DFT results

CoRb2F6 [I4/mmm] by r2SCAN -> mean atomic volume 16.6 Å3/atom [experiment: CoRb2F6 (Fm-3m): volume = 16.82 Å³/atom (diffraction)]
AlB3O6 [P6_3mc] by r2SCAN -> magnetic moment per atom 0.00 μB per atom
Li4NF [P4/nbm] by DD-RSH-CAM -> computed electronic band gap 4.16 eV
VP2 [C2/m], no spin by r2SCAN -> D_calc 4.59 g/cm³, E_coh 4.47 eV per atom, density of states at the Fermi energy 0.11 per eV per atom [experiment: VP2 (C2/m): density = 4.557 g/cm³ (X-ray)]
HfNaON [P2/m] by r2SCAN+rVV10 -> mean atomic volume 12.4 Å3/atom
Co3Na2I8 [R-3m] by r2SCAN+U -> mean atomic volume 34.3 Å3/atom
NiKS2 [I-42d] by r2SCAN -> D_calc 2.89 g/cm³, E_coh 3.58 eV per atom, density of states at the Fermi energy 0.096 per eV per atom
Bi2Au2AgK3 [Pm] by r2SCAN+rVV10 -> computed electronic band gap 0.30 eV